First-principles data

At the GAM level, BaSrCrNbO6 [#216] (spins ferromagnetic) shows a largest local magnetic moment (spin contribution) of 2.907 μB.

According to DFT (r2SCAN), Cs2LiFeCl6 [Fm-3m] (remark: not the ground state) has a largest local magnetic moment (spin contribution) of 4.011 μB.

According to HSEsol, W3VS6Se2 [#156] has a largest local magnetic moment (spin contribution) of 1.222 μB.

At the OFR2 level, RbCrS2O8 [#147] (on the lattice of KCrS2O8) shows a largest local magnetic moment (spin contribution) of 2.783 μB.

At the TASK level, Cs2RbCoO6 [#225] shows a largest local magnetic moment (spin contribution) of 1.645 μB.

According to HSE06+D3(BJ), ErSeI [Pmmn] (-0.5% biaxial strain in the (001) plane) (remark: not the ground state) has a largest local magnetic moment (spin contribution) of 2.999 μB.

According to DFT (LDA), Sc4CoCu3 [#123] (-3.6% biaxial strain in the (001) plane) (remark: doubtful) has a largest local magnetic moment (spin contribution) of 0.209 μB and a strain energy of 16.37 meV atom⁻¹.

At the mBEEF level, Er2CCl2 [#164] shows a largest local magnetic moment (spin contribution) of 2.598 μB.

According to DFT (LDA), C8H5NiS5 [P21] has a largest local magnetic moment (spin contribution) of 0.322 μB.

According to DFT (PBEsol), HfTiBr6 [P-31m] (+4.5% biaxial strain in the (11-20) plane) (remark: doubtful: the k-mesh, or the interpolation on it, may be too coarse) has a largest local magnetic moment (spin contribution) of 0.721 μB.

At the DD-r2SCANH level, C5H13Cl3N2Mn [P21] shows a largest local magnetic moment (spin contribution) of 4.583 μB.

According to hybrid DFT (HSE06), Sr3NiN2O [P4/mmm] (+1.5% biaxial strain in the (001) plane, other dimensions held) has a largest local magnetic moment (spin contribution) of 1.224 μB.

According to mBEEF, C14H24N2NiO15P4 [#15] (at 4 GPa) has a largest local magnetic moment (spin contribution) of 1.673 μB.

In experiments on NiMoO4 (C2/m), the ordered moment is 1.45 μB (for Ni, 1.5 K, neutron powder diffraction). At the hybrid DFT (HSE06) level, wolframite-type NiMoO4 [#13] shows a largest local magnetic moment (spin contribution) of 1.731 μB.

According to rev-vdW-DF2, CuF3 [C2/m] (+4.5% shear strain between [010] and [001]) has a largest local magnetic moment (spin contribution) of 1.029 μB, a median optical transition energy of 2.708 eV, a strain energy of 0.741 meV atom⁻¹ and a shear stress component of 0.411 GPa.

At the HSEsol level, Fe2TeS6 [P42/mnm] (at 15 GPa) shows a largest local magnetic moment (spin contribution) of 1.235 μB.